When unstrained CaZn2P2 (P-3m1) is measured, the thermal conductivity is 3.3 W/(m K) (295 K, experimental lattice thermal conductivity). PBEsol predicts that CaZn2P2 (#164) (-1.5% biaxial strain in the (0001) plane) (remark: doubtful) has a c-axis lattice thermal conductivity at 300 K of 5.211 W m-1 K-1.